Computed values

## Ba$_2$O$_6$RuV (#123)
vdW-DF-cx results
density of electronic states g(E) within roughly 0.2 eV on either side of the Fermi level: 0.379 states/eV per atom
maximum site-projected spin moment: 0.857 Bohr magnetons

## HfTiO4 (Pc)
PBEsol results
a: 4.840 angstrom
unit-cell parameter b: 5.268 angstrom
cell length c: 4.976 angstrom
density: 7.630 g/cm3
average nearest-neighbor distance: 1.917 angstrom
cell angle beta (conventional cell): 95.19 degrees
observed: HfTiO4 (Pbcn): density 7.21 g/cm³

## TiSiO4 (Cmmm)
LDA results
average volume per atom: 8.9 Å³ per atom

## chromium nitride (CrN) (#139)
LAK results
maximum site-projected spin moment: 2.659 Bohr magnetons
observed: CrN (orthorhombic antiferromagnetic, Pnma): ordered moment 2.36 μB (for Cr, neutron diffraction)